According to PW91, WC-type VN (P6̄m2) (remark: doubtful) has a density of states within about 0.2 eV of the Fermi level of 0.156 states/eV per atom. According to rev-vdW-DF2, an isolated sheet of MgC₁₂ has a computed band gap of 0.00 eV. According to DFT-LDA, L12 Cu₃Ag (Pm3̄m) (-1% biaxial strain parallel to (001)) has a density of states within about 0.2 eV of the Fermi level of 0.278 states/eV per atom. At the DFT-LDA level, Ba₂VRuO₆ (P4/mmm) (remark: doubtful: it includes the strain energy of another functional's geometry) shows an energy of formation of -2.62 eV/atom. According to PBEsol+U, FeSbI (Pmn2₁) has a volume of 21.5 Å³/atom. At the GGA-PBE level, LiAg₃Cl₄ (C2/m) shows a shortest distance from Li to its first shell of neighbours of 2.654 Å and a longest distance from Li to its first shell of neighbours of 2.680 Å. According to PBE+U, Mg₂Fe₂SiO₇ (P4̄2₁m) has a volume of 12.9 Å³/atom. At the r²SCAN level, RbLaS2 (R-3m) (+2% biaxial strain in the (0001) plane) shows an energy relative to the unstrained cell of 6.454 meV/atom and a mean in-plane stress, positive in tension of 1.677 GPa. According to LDA+SOC, Os (P6₃/mmc) (remark: doubtful) has a density of states within about 0.2 eV of the Fermi level of 0.605 states/eV per atom. At the r²SCAN level, Sn₃GeSi₃ (Cm) (shear strain of +0.75% between the [001] and [010] directions) (remark: doubtful: the gap is so narrow that the bands may be crossed or inverted) shows a computed band gap of 0.11 eV. At the GGA-PBEsol level, SnC (P6₃mc) shows a lattice constant a of 3.558 Å, a lattice constant c of 23.25 Å, a density of 6.813 g/cm³, a mean distance to the nearest neighbour of 2.178 Å, a shortest distance from C to its first shell of neighbours of 2.178 Å and a longest distance from C to its first shell of neighbours of 2.184 Å. According to RPBE+D4, zincblende GaP (remark: without LO-TO splitting) has a top optical phonon of 371 cm-1. When GaP (F-43m) is measured, the highest zone-centre phonon is 367 cm⁻¹ (zinc blende, Raman spectroscopy).